Simulation summary

We ran DFT-HSE06 on C8H6N6O5 (space group P-1) and found that its calculated minimum direct band gap is 3.88 eV and its calculated energy gap including spin-orbit interaction is 3.83 eV. When BiInTa2O8 (space group P-1) is calculated with DFT-HSE06, the calculated minimum direct band gap is 4.47 eV, the calculated energy gap including spin-orbit interaction is 4.30 eV and the calculated direct band gap with SOC is 4.32 eV. When Ba7Ca2Mn3Cr2O20 (space group C2/m) is calculated with r²SCAN+U, the calculated minimum direct band gap is 0.63 eV. When Li2AgCrF8 (space group Cmmm) is calculated with DFT-HSE06, the calculated minimum direct band gap is 2.44 eV. We ran DFT-HSE06 on AgCuCd2F8 (space group P-1) and found that its calculated minimum direct band gap is 3.36 eV. We ran r²SCAN+rVV10 on K7NbP4 (space group Pmn2_1) and found that its calculated minimum direct band gap is 1.73 eV. When N (space group R-3c) is calculated with r²SCAN+rVV10, the calculated minimum direct band gap is 7.99 eV. As measured, N2 (Pa-3) has an optical gap of 8.5 eV (film, 6 K, VUV absorption). We ran DFT-HSE06 on Rb3K2TlCl6 (space group C2/m) and found that its calculated minimum direct band gap is 5.20 eV, its calculated energy gap including spin-orbit interaction is 4.90 eV and its calculated direct band gap with SOC is 4.92 eV.